Computed values

1T''-NbTe2, +1.5% biaxial strain parallel to (010) | MS-B86bl | atomic volume 27.8 Å3/atom; vs experiment: unstrained NbTe2 (C2/m): volume 26.20 Å³/atom (diffraction)
orthorhombic LaRhSi2 (Cmcm, #63) | PBEsol | atomic volume 18.8 Å3/atom
tetragonal Ba3PbS4 (P4/mmm, #123) | PET-OMat-S (machine-learned potential) | atomic volume 32.1 Å3/atom
orthorhombic ZrSe2 (Pca21, #29) | SevenNet-l3i5 (machine-learned potential) | atomic volume 23.6 Å3/atom